DFT results

DFT (PBEsol) predicts that Co3Pd5 (P4/mmm) (+1.5% biaxial strain in the (001) plane) has a net magnetization of 0.93 μ_B/atom. DD-RSH-CAM predicts that C16H15 (P-1) (pressurized to 1 GPa) has a calculated direct gap Eg,dir of 2.300 eV. DFT (PBEsol) predicts that Y3Cd2Al7 (R-3m) has an electronic density of states near the Fermi level (within about 0.4 eV) of 0.362 states/eV per atom. PET-OMat-S (machine-learned potential) gives Au8Ag (I4/mmm) (under uniaxial strain of -1% in the [110] direction) (remark: doubtful: it relaxed to a cell whose proportions differ from the given one's by over 8%) a mean atomic volume of 18.0 Å3/atom. DFT (PBEsol) predicts that ordered Cs0.5Rb0.5KPtTe2 (C2) ((010) in-plane biaxial strain of +1%) has a mean atomic volume of 34.4 Å3/atom. r2SCAN meta-GGA gives Pd5Ni4 (Immm) (+1% uniaxial strain along [100]) an electronic density of states near the Fermi level (within about 0.2 eV) of 0.911 states/eV per atom, a spin polarization near the Fermi level of -70.57 %, a largest single-site spin moment (m_max) of 1.014 μ_B, a strain energy per atom of 0.485 meV/atom and a σ (uniaxial, tension positive) of 1.420 GPa. r2SCAN meta-GGA gives AlO (P41212) a directional harmonic mean hole mass ⟨1/mh*⟩⁻¹ of 1.804 mₑ, a Voigt–Reuss–Hill shear modulus of 42.49 GPa, an isotropic Young's modulus in the Voigt–Reuss–Hill (VRH) scheme of 112.5 GPa, an elastic stiffness c11 of 123.9 GPa and an elastic stiffness c12 of 92.73 GPa. optPBE-vdW gives CsPbIBr2 (Cmc21) a conduction-band effective mass of 0.52 mₑ. r2SCAN meta-GGA predicts that BaSn2O3 (C2/c) (pressurized to 2 GPa) has a lattice constant a of 5.601 Å, a lattice parameter b of 10.71 Å, a unit-cell edge length c of 8.019 Å, a mass density of 5.841 g/cm^3 and a nearest-neighbor distance averaged over all atoms of 2.157 Å. r2SCAN+rVV10 predicts that C3H6N8O (P21/c) has a mean atomic volume of 9.2 Å3/atom. Experimentally, it has a volume of 9.62 Å³/atom (116 K, diffraction). optB88-vdW predicts that C22H25Br2NO2S2Ge (P-1) (remark: doubtful: it includes the strain energy of another functional's geometry) has a formation energy per atom of -0.12 eV per atom. MACE-MPA-0 (machine-learned potential) gives WPd7 (I4/mmm) a mean atomic volume of 15.3 Å3/atom. HSE06 hybrid DFT gives La3YLu2O9 (P3m1) a calculated direct gap Eg,dir of 5.489 eV. PET-OMAD-S (machine-learned potential) predicts that In2ScAl2N5 (I-4m2) has a bulk elastic modulus of 158 GPa. MACE-MPA-0 (machine-learned potential) predicts that ZrAu8 (I4/mmm) has a mean atomic volume of 18.4 Å3/atom. DFT (PBEsol) predicts that Ni4CuIn (F-43m) has a lowest zone-center optical phonon frequency (negative if imaginary) of 88.65 cm⁻¹. HSE06@PBE gives a sheet of WMoS3Te (remark: doubtful) an EA of 4.20 eV. PBEsol+DMFT predicts that BaFeCoP2O8 (R3) has a maximum dynamically screened moment of a d shell in the paramagnetic state of 3.828 μ_B and a largest unscreened (instantaneous) d-shell local moment of 3.850 μ_B. DFT (PBEsol) gives Co9ZnGa2 (P4/mmm) ((001) in-plane biaxial strain of -1.5%) a calculated VBM–CBM gap of 0.00 eV. PET-MAD-S 1.6 (machine-learned potential) gives MgHfRh4Zn2 (P4/mmm) a mean atomic volume of 14.5 Å3/atom. DFT (PBEsol) predicts that MnAu5 (C2/m) has a net magnetization of 0.72 μ_B/atom. rVV10 gives C7H7Cl2CuN7 (P-1) (pressurized to 1.5 GPa) (remark: doubtful: the cell isn't fully relaxed) a lowest zone-center optical phonon frequency (negative if imaginary) of 24.59 cm⁻¹. DFT (PBEsol) predicts that DyCuPb (F-43m) has an electronic density of states near the Fermi level (within about 0.4 eV) of 2.039 states/eV per atom, a spin polarization near the Fermi level of -87.43 % and a largest single-site spin moment (m_max) of 4.729 μ_B. SevenNet-0 (machine-learned potential) gives RuCoNi (P3m1) a mean atomic volume of 12.2 Å3/atom. SevenNet-l3i5+D3(BJ) (machine-learned potential) gives CdSbO2F (P21/m) (under uniaxial strain of +1% in the [010] direction) a mean atomic volume of 15.6 Å3/atom. rev-vdW-DF2 gives In3B3N4As2 (Amm2) (remark: doubtful) an electronic density of states near the Fermi level (within about 0.4 eV) of 0.204 states/eV per atom. r2SCAN+rVV10 predicts that W2CoPtSi2 (R-3m) has a calculated VBM–CBM gap of 0.00 eV. DFT-LDA predicts that NbPt6Zn (P4/mmm) has an electronic density of states near the Fermi level (within about 0.2 eV) of 0.524 states/eV per atom. HSE06 hybrid DFT gives ordered YLiSe0.75S0.25Te (Pm) a calculated direct gap Eg,dir of 2.577 eV and a directional harmonic mean hole mass ⟨1/mh*⟩⁻¹ of 0.508 mₑ. optB88-vdW predicts that GaAs5 (Cc) (pressurized to 4 GPa) has a mean atomic volume of 21.8 Å3/atom. DFT (PBEsol) predicts that CuZr2Sb3 (P-4m2) (+2% biaxial strain in the (001) plane, other dimensions held) has a nearest-neighbor distance averaged over all atoms of 2.905 Å, a shortest bond length from Zr to its first coordination sphere of 2.959 Å and a longest Zr–neighbour distance in the first coordination sphere of 3.095 Å. r2SCAN+rVV10 predicts that O'3-NaNiO2 has a largest single-site spin moment (m_max) of 0.847 μ_B. When it is measured, the ordered moment is 1 μB (monoclinic Jahn-Teller distorted layered structure, powder, for Ni, neutron diffraction).